A sheet of NbSe2 (+0.75% biaxial strain in its plane) was studied in DFT (LDA), where its work function equals 5.9 eV. Within PBE+D3(BJ), SiZr2GeO8 (Pmm2, #25) (remark: doubtful) is found to have a hole mass (harmonic mean over directions) of 1.336 m_e. Experiment gives unstrained Cu2GeSe3 (Cc) a volume of 21.48 Å³/atom (293 K, diffraction). orthorhombic Cu2GeSe3 ((001) plane strained biaxially by -1%) was studied in PET-OMat-S (machine-learned potential), where its volume equals 22 Å³ per atom. B6P (R-3m, #166) (uniaxial strain ε = -0.5% along [0001]) was studied in DFT-PBE (remark: without LO-TO splitting), where its highest zone-center phonon equals 1049 cm⁻¹. Within DFT (LDA), AuSe3 (P4/mmm, #123) is found to have a calculated band gap of 0.0 eV. ScAlN2 (R-3m) was studied in DFT-PBE (remark: doubtful: it includes the strain energy of another functional's geometry), where its formation energy equals -1.5 eV per atom. HfTiNO (R3m, #160) was studied in DFT-PBEsol, where its density of states within about 0.2 eV of the Fermi level equals 0.417 states/eV per atom and its mean Fermi velocity equals 5.503 10⁵ m/s. rock-salt ZrC (Fm-3m) was studied in DFT-PBE, where its density of states at the Fermi level equals 0.152 states/eV per atom and its mean Fermi velocity equals 5.443 10⁵ m/s.